Computed values

With PET-OMAD-S (machine-learned potential), we obtain for L12 Ag3Mg (remark: without LO-TO splitting) a highest-frequency Γ mode without LO–TO splitting of 229 cm⁻¹.
With HSE06, we obtain for orthorhombic Li2Ag2TiS4 in C222, no. 21 a formation energy from the elements of -0.92 eV/atom.
With vdW-DF-C09, we obtain for In2Al2PAs3 in R3m a calculated smallest direct gap of 0.490 eV.
With SCAN, we obtain for tetragonal SrAuO2 in P4/mmm, no. 123 a density of states N(E) averaged over approximately EF ± 0.2 eV of 0.109 states/eV per atom.
With HSE06, we obtain for LaRh2B2O in I4/mmm (+1.5% shear strain between [110] and [001]) (remark: without LO-TO splitting) a highest-frequency Γ mode without LO–TO splitting of 636 cm⁻¹.
With WC, we obtain for rhombohedral Sb3Se2 in R-3m, no. 166 (in the unit cell of Sb3Te2) (remark: doubtful: it relaxed to a cell whose proportions differ from the given one's by over 8%; without LO-TO splitting) a highest-frequency Γ mode without LO–TO splitting of 167 cm⁻¹.
With PBEsol, we obtain for orthorhombic ordered Ba0.5Ca0.5NbB4 in Immm, no. 71 a lowest zone-center optical phonon frequency (negative if imaginary) of 116.1 cm⁻¹.
Calculations on D0c Pt3Al with WC yield a volume of 14.7 Å3/atom.
Calculations on cubic RhCoP in F-43m, no. 216 with SCAN+rVV10 yield a density of states N(E) averaged over approximately EF ± 0.2 eV of 0.370 states/eV per atom and a ⟨vF⟩ of 7.151 10⁵ m/s.
With PBEsol, we obtain for tetragonal LaNiZnGa2 in I-4m2, no. 119 a volume of 18.0 Å3/atom.
Calculations on tetragonal NaBaAgSnS4 in I-4, no. 82 (under 3 GPa) with PBEsol yield a volume of 23.3 Å3/atom.
Calculations on Pb2OSe in I-42d with WC yield a lowest zone-center optical phonon frequency (negative if imaginary) of -32.71 cm⁻¹.
Calculations on trigonal BaHfV2O8 in P-3m1, no. 164 with PBEsol yield a formation energy from the elements of -2.91 eV/atom.
With r2SCAN, we obtain for L12 Fe3Ga a length of lattice vector a of 3.641 angstrom, a mass density of 8.162 g/cm^3 and a mean nearest-neighbour (NN) spacing of 2.575 angstrom. Experimentally, it has a = 3.679 Å (diffraction).
With DSH, we obtain for monoclinic RbC2N2Br in C2/m, no. 12 ((001) in-plane biaxial strain of -1.5%) a calculated E_gap of 9.39 eV.
Calculations on CdSiP2 chalcopyrite (+2.4% [110] uniaxial strain) with r2SCAN yield a strain energy Es of 3.848 meV per atom and a stress along the uniaxial loading direction (positive for tension) of 2.378 GPa.